Formula, Symmetry, System, Functional, Remark, Result, measured
CoAgGaSe2S, "P1, No. 1", -, PBEsol+SOC, not the ground state, "density of states within about 0.4 eV of the Fermi level 0.449 states/eV per atom; largest spin moment on one atom 2.205 μB; largest orbital moment on one atom, in size 0.187 μB", -
BeZnPb2Sb3P, P1, -, PET-OMat-S (machine-learned potential), -, bulk modulus 44 GPa, -
MnCuGa, "P63/mmc, No. 194", "under biaxial strain of +2.4% in the (11-20) plane, other dimensions fixed", DFT-PBEsol, without LO-TO splitting, top optical phonon 254 cm⁻¹, -
NaLaLi2Cl6, "R3, No. 146", -, r²SCAN+rVV10, -, volume 23.2 Å³ per atom, -
Sc2AgIn, "P4/mmm, No. 123", under 1 GPa pressure, DFT-PBEsol, -, density of states within about 0.2 eV of the Fermi level 0.889 states/eV per atom; mean Fermi velocity 2.830 10⁵ m/s, -
Ba2SrGa3, "P-1, No. 2", -, DFT-PBEsol, -, volume 35.7 Å³ per atom, -
In2S2Se, "Imm2, No. 44", -, PET-OMAD-S+D3(BJ) (machine-learned potential), without LO-TO splitting, top optical phonon 303 cm⁻¹, -
BeCdSe2, Pmc21, -, PET-OMAD-S (machine-learned potential), -, energy of formation -0.64 eV per atom, -
LiTi2IO6, "R3, No. 146", -, DFT-PBEsol, -, shear modulus (Hill average) 51.35 GPa; Young's modulus (Hill average) 135.7 GPa; elastic constant C11 197.1 GPa; elastic constant C12 112.9 GPa; elastic constant C13 93.44 GPa, -
HfSe2, R-3m, at 0.5 GPa, PET-OMat-S+D3(BJ) (machine-learned potential), -, volume 24.5 Å³ per atom, -
Ta3Mo3Al2C4, P-3m1, -, HISS, -, computed band gap 0.00 eV, -
In5NAs4, "R3m, No. 160", -, DFT-r2SCAN, -, lowest optical phonon at the zone centre (negative if imaginary) 31.20 cm⁻¹, -
Ce2O2S, "P-3m1, No. 164", using the Sm2O2S cell parameters, DFT-PBEsol, -, lowest optical phonon at the zone centre (negative if imaginary) 116.1 cm⁻¹, -
ZrCuSiP, "P4/nmm, No. 129", -, DFT-r2SCAN, -, lattice constant a 3.578 Å; lattice constant c 9.508 Å; density 5.833 g/cm³; mean distance to the nearest neighbour 2.513 Å, "a = 3.567, c = 9.446 Å"
SrMgAl4, "P6/mmm, No. 191", -, DFT-PBEsol, -, resistivity at 300 K 16.5 μΩ cm, -
CaMgAu2Si, "I-4m2, No. 119", -, MACE-MPA-0 (machine-learned potential), -, shear modulus (Hill average) 19.13 GPa; Young's modulus (Hill average) 52.33 GPa; elastic constant C11 78.92 GPa; elastic constant C12 54.72 GPa; elastic constant C13 58.00 GPa; elastic constant C33 100.9 GPa, -
barium orthoplumbate (Ba2PbO4), "Pbam, No. 55", -, r²SCAN-L, -, computed band gap 1.32 eV, "Ba2PbO4 (I4/mmm): optical gap 1.45 eV (from a Tauc plot, at an unstated temperature, by diffuse reflectance, on a powder)"
MgHfZrIn, "P2/m, No. 10", -, DFT (LDA), doubtful: it includes the strain energy of another functional's geometry, energy of mixing from MgZr2In and MgHf2In in the P4/mmm structure -0.475 meV/atom, -
Cs2Li4AsSb, Pmm2, -, DFT-r2SCAN, -, volume 29.5 Å³ per atom, -
B3 aluminium arsenide, -, -, DFT-PBEsol, -, volume 22.8 Å³ per atom, volume 22.67 Å³/atom (diffraction)
B2PAs, "P-4m2, No. 115", under 12 GPa pressure, DFT (LDA), doubtful, static permittivity 9.7, -
HgZnSeTe, "I212121, No. 24", under 8 GPa pressure, DFT-r2SCAN, -, computed smallest direct gap 0.711 eV, -
Sc2B2O4SeS, Cm, on the lattice of Y2B2O4SeS, DFT-HSE06, -, computed smallest direct gap 3.206 eV, -
Li3NbTe4, "P-43m, No. 215", -, r²SCAN+SOC, -, energy of formation -0.81 eV per atom, -